Compound  Symmetry  Case  Theory  Remark  Result  measured
cubic Ge2 O6 Ti1 Zr1  Fm-3m  -  r2SCAN  -  calculated density 5.006 g/cm3; mean nearest-neighbour distance 2.118 Å; lattice parameter along the a axis 7.961 Å; mean Ge-site bond distance (CN = 12) 2.815 Å  -
monoclinic Ge1 N4 Si1 Zn2  P2_1  -  HSE06@PBE  -  calculated energy band gap 3.94 eV  -
hexagonal Li1 Mg2  P6_3/mmc  +1% uniaxial strain along [0001]  r2SCAN  doubtful  DOS near EF (about ±0.2 eV) 0.364 states/eV per atom  -
CdI2-type MgBr2  -  -  HSE06@PBE  -  calculated lowest direct band-gap energy E_dir 5.552 eV  band gap 8.2 eV
Pb3Ti2SnO9  Pm  -  r2SCAN  -  calculated energy band gap 2.57 eV  -
LaPbAlTiO6  F-43m  -  PBEsol  -  calculated energy band gap 2.54 eV  -
K3GaSe3  P21/c  -4.5% biaxial strain in the (010) plane, other dimensions held  PBE  -  mean nearest-neighbour distance 2.736 Å; distance from potassium to the closest atom in its first coordination shell 3.118 Å; longest center-to-vertex distance in the K coordination polyhedron 4.188 Å  -
rocksalt PbS  -  -  LDA  -  average volume per atom 24.5 Å³ per atom  volume 26.06 Å³/atom (250 K, diffraction)
Ge2BiSb3Te8  Pm  +2.25% shear strain between [100] and [010]  r2SCAN  -  mean nearest-neighbour distance 2.854 Å; distance from tellurium to the closest atom in its first coordination shell 2.710 Å; longest center-to-vertex distance in the Te coordination polyhedron 3.863 Å  -
Pd4GeSi3  P21/m  -  SevenNet-0 (machine-learned potential)  -  formation energy per atom -0.53 eV per atom  -
Ge1 Se2 Sn1  -  2D sheet, +1.2% biaxial strain in its plane  HSEsol  -  IP 5.29 eV  -
rhombohedral Co3 Pt1 Si4  R3  -  PBEsol  -  average volume per atom 11.5 Å³ per atom  -